First-principles data

Formula, Symmetry, Case, experiment, Method, Remark, Result
ZnIrMg6, I4/mmm, "substitutional platinum impurity at the iridium site (PtIr), 20% Pt doping", -, optB88-vdW, -, density of states within about 0.4 eV of the Fermi energy 0.315 states/eV per atom
ordered RhAs0.5Sb0.5, P2_1/c, "(001)-oriented surface, 14.4 Å slab", -, HSE06, doubtful: it includes the strain energy of another functional's geometry, surface formation energy 1.5 J/m²
BaSrZn2SiSn, P3m1, "neutral Zn vacancy (next to 3 Sn), 24-atom cell", -, HSE06, -, density of states within about 0.4 eV of the Fermi energy 0.209 states/eV per atom
akimotoite (MgSiO3), R-3, "Cr substituting for Mg, 1 in 8", -, r²SCAN, "doubtful: the run may have ended in a false, metastable or unconverged electronic or spin state", substitutional energy 3.6 eV
Ir3Si2, P-3m1, "substitutional copper impurity at the iridium site (CuIr) (11-fold site), 1 out of 18", -, r²SCAN, -, substitutional energy 1.6 eV
InLuO3, Pnma, "(100)-oriented surface, 11.4 Å slab", -, r²SCAN+D4, -, electron affinity 3.8 eV
Sc6Sb3AsSe2, C2/m, "(010)-oriented surface, 17.7 Å slab", -, r²SCAN+D3(BJ), -, work function φ 3.7 eV
Ti6ZrGe4, C2/m, "substitutional silicon impurity at the germanium site (SiGe) (10-fold site), 1 out of 12", -, r²SCAN+D3(BJ)-ATM, -, density of states within about 0.4 eV of the Fermi energy 0.896 states/eV per atom
Ag2YLa, P4/mmm, -, -, PET-OMat-S (machine-learned potential), -, lowest zone-center optical phonon frequency (negative if imaginary) 63.33 cm^-1
Ni3Pd3Co2, Cm, "substitutional platinum impurity at the palladium site (PtPd) (next to 2 Co, 5 Ni and 5 Pd), 1 out of 9", -, HSE06, -, substitutional energy -0.2 eV
delafossite CoPdO2, R-3m, "substitutional scandium impurity at the cobalt site (ScCo), 1 out of 7", -, HSE06, -, substitutional energy -4.7 eV
MnKO4, -, "(001)-oriented slab, ≈11 Å thick, O → S substitution at the outermost O sites", -, PBEsol+U, -, electron affinity 5.3 eV
chalcopyrite GaAgSe2, -, "substitutional sodium impurity at the gallium site (NaGa), 1 out of 10", undoped GaAgSe2 (I-42d): band gap = 1.83 eV, HSE06, -, calculated widest band gap in the vicinity of the Fermi level 1.352 eV; calculated occupied-unoccupied gap 0.000 eV
Y6AsSe5, C2/m, "(010)-oriented surface, 18.1 Å slab", -, HSE06, -, work function φ 2.6 eV
AgNiCaGe, P4/nmm, -, -, PBEsol+DMFT, -, long-time d-shell moment in the paramagnet (maximum over sites) 0.075 Bohr magnetons; maximum instantaneous local moment of a d shell 0.971 Bohr magnetons
Zr4Ni7Ge6, Im-3m, "Ga substituting for Ge, 1 in 12", -, r²SCAN, -, lattice parameter a 7.896 angstrom; mean distance between the dopant and its 5 nearest neighbours 2.479 angstrom; ΔV_atom/V_atom 0.035 %
Pt2TaMg, P4/mmm, -, -, PBEsol, -, cell volume per atom 16 A^3/atom
ScS, P6_3/mmc, "(10-10)-oriented surface, 12.3 Å slab", -, r²SCAN, -, work function φ 3.6 eV
Ga2CuSc, P4/mmm, "substitutional lutetium impurity at the scandium site (LuSc), 1 out of 8", -, HSE06, -, density of states within about 0.4 eV of the Fermi energy 0.414 states/eV per atom
MgPb2SnSe4, C2/m, "(010) surface, 4.2 Å film", -, HSE12, -, electron affinity 2.8 eV
WMoTl2BaO8, R3m, -, -, LDA, doubtful: it includes the strain energy of another functional's geometry, BaTl2Mo2O8–BaTl2W2O8 mixing energy (R-3m endmembers as reference) 0.086 meV atom⁻¹
V2Se3, Cm, -, -, BEEF-vdW, doubtful: it includes the strain energy of another functional's geometry, heat of formation -0.6 eV/atom
V4ZnC2S, P-6m2, "(11-20) surface, 4.5 Å film", -, r²SCAN, -, density of states within about 0.2 eV of the Fermi energy 0.553 states/eV per atom
NaICl2, P63/mmc, -, -, vdW-DF3-opt2, -, calculated Eg^dir 1.389 eV